When hexagonal Al2Co3Sr in P6/mmm is calculated with DFT (PBEsol), the calculated band gap is 0.00 eV. When Pb3SnS2Se2 in Cmmm is calculated with DFT (PBEsol), the Hill shear modulus is 31.04 GPa, the VRH Young's modulus is 78.79 GPa, the ν_VRH is 0.269, the isotropic aggregate VP is 3.614 km/s, the polycrystalline shear wave velocity is 2.031 km/s and the θD from elastic constants is 225.5 K. When rhombohedral Al2As5BGa2 in R3m (+1.5% biaxial strain parallel to (10-10)) is calculated with r2SCAN+rVV10, the strain-induced change in total energy is 5.009 meV/atom and the half-trace of the in-plane stress tensor (compression negative) is 2.515 GPa. We ran r2SCAN meta-GGA on tetragonal AsCdCs in P4/nmm and found that its minimum optical phonon frequency ω_min at the Γ point (imaginary modes negative) is 52.57 1/cm. When α-GeSe in Pnma (-0.5% uniaxial strain along [010]) is calculated with rVV10, the average volume per atom is 25.0 A^3/atom. Measurements on unstrained GeSe (Pnma) find a volume of 22.57 Å³/atom (diffraction). We ran MS0 on Sc3SnC in Pm-3m and found that its formation energy is -0.84 eV per atom. We ran r2SCAN+rVV10 on rhombohedral F3NO4Sn3 in R3 and found that its calculated band gap is 1.76 eV. When orthorhombic AsB4NP2 in Pmm2 is calculated with vdW-DF2, the direction-averaged hole mass mh (harmonic mean) is 0.336 m0. When monoclinic calcium aluminum silicon nitride in P21 is calculated with DFT (PBEsol), the polycrystalline shear wave velocity is 5.338 km/s and the θD from elastic constants is 779.9 K. When trigonal beryllium selenide in P-3m1 is calculated with HSE06+D3, the minimum optical phonon frequency ω_min at the Γ point (imaginary modes negative) is 95.01 1/cm. When trigonal CaMg5P4 in P-3m1 (+1.6% biaxial strain parallel to (0001)) is calculated with r2SCAN meta-GGA, the minimum optical phonon frequency ω_min at the Γ point (imaginary modes negative) is 86.72 1/cm, the mean electronic dielectric constant ε∞ is 7.461, the directionally averaged long-wavelength refractive index is 2.731 and the birefringence (ne − no) is 0.065. When cubic N2Si in Pa-3 is calculated with DFT-LDA, the average volume per atom is 7.2 A^3/atom. When cubic aluminium monotelluride in Fm-3m (in the unit cell of GaTe) is calculated with OFR2, the mean density of states in a window of roughly ±0.2 eV centred on EF is 0.446 states/eV per atom and the average Fermi velocity is 9.638 10⁵ m/s. We ran GFN1-xTB (tight binding) on tetragonal Pb3SeSnTe3 in P4/mmm (+1% biaxial strain parallel to (001)) and found that its average volume per atom is 28.5 A^3/atom. We ran r2SCAN meta-GGA on tetragonal hafnium dioxide in P42/nmc (remark: without LO-TO splitting) and found that its highest phonon wavenumber at q = 0 (without LO–TO splitting) is 688 1/cm. Experiment gives HfO2 (P21/c) a highest zone-centre phonon of 773 cm⁻¹ (Raman scattering). When monoclinic ordered In1.5Al0.5Te3 in Cm is calculated with DFT-LDA, the formation energy is -0.27 eV per atom. When tetragonal La2OSe in P4/mmm is calculated with r2SCAN meta-GGA (remark: doubtful: the cell and its end members may not have kept one structure), the mixing enthalpy with respect to Fm-3m LaSe and Fm-3m LaO is 386.8 meV/atom. When hexagonal NRe3 in P-6m2 is calculated with r2SCAN+SOC, the mean density of states in a window of roughly ±0.2 eV centred on EF is 0.441 states/eV per atom and the average Fermi velocity is 5.825 10⁵ m/s. When orthorhombic ordered MgS0.25Te0.75 in Amm2 is calculated with r2SCAN+D3(BJ), the formation energy is -1.16 eV per atom. We ran mBJ on rhombohedral potassium azide in R-3m and found that its calculated band gap is 5.87 eV. We ran r2SCANh on Rb2ZnO2 in Ibam and found that its average volume per atom is 18.7 A^3/atom. Measurements on Rb2ZnO2 (P21/c) find a volume of 21.15 Å³/atom (diffraction). When rhombohedral AlB3GaN5 in R3m (+1.5% biaxial strain parallel to (0001)) is calculated with r2SCAN+D4 (remark: without LO-TO splitting), the highest phonon wavenumber at q = 0 (without LO–TO splitting) is 1237 1/cm. We ran HSE06 hybrid DFT on SrMg2P2 in P-3m1 (+2.4% uniaxial strain along [0001], other dimensions held) and found that its calculated smallest direct gap is 2.785 eV. We ran DFT-LDA on monoclinic AgMgO6SSe in Cm (remark: doubtful: it includes the strain energy of another functional's geometry) and found that its formation energy is -1.40 eV per atom.